Calculated properties

We ran PBEsol+DMFT at 600 K on orthorhombic CaVO3 and found that its share of the density of states projected onto magnetic ions at the poorer gap edge in dynamical mean-field theory (0 if there is no gap or a wide band sets it) is 0.00 %. We ran r2SCAN on Er4CuS3 (Cmmm) (remark: 4f moments left out) and found that its magnetic moment per atom is 0.0 μB per atom. When RuSe2 (Pa-3) is calculated with the RPA on formation and cohesion (on r2SCAN's orbitals), the E_coh (RPA) is 4.31 eV per atom and the formation energy in the random phase approximation is -0.54 eV per atom. When it is measured, the cohesive energy is 4.59 eV per atom (heats of formation) and the formation enthalpy is -160 kJ/mol (at 298 K, from decomposition pressures). When FeIr4 (I4/m, #87) is calculated with PBEsol, the magnetisation μ_0M calculated with the PBEsol functional is 0.00 T. We ran r2SCAN on the (001) face of CoAlSi (P21/m, #11) (no spin) and found that its γ_surf is 1.6 J/m². When the (21-31) face of MgInCl3 (P63/mmc, #194) is calculated with r2SCAN+rVV10, the γ_surf is 0.2 J/m². When Ca5SeS4 (I4/mmm, #139) is calculated with r2SCAN, the magnetic moment per atom is 0.0 μB per atom. We ran r2SCAN on ScRhTe (F-43m) and found that its shear modulus μ is 52 GPa and its elastic modulus (E) is 137 GPa.